According to SevenNet-l3i5 (machine-learned potential), Cs2AuH5 (I4mm) has a V/N of 23.0 A^3/atom.

Experiment gives unstrained MgSiP2 (I-42d) a volume of 20.65 Å³/atom (diffraction). At the r²SCAN level, chalcopyrite MgSiP2 (I-42d) (-1.5% uniaxial strain along [110]) shows a V/N of 20.7 A^3/atom.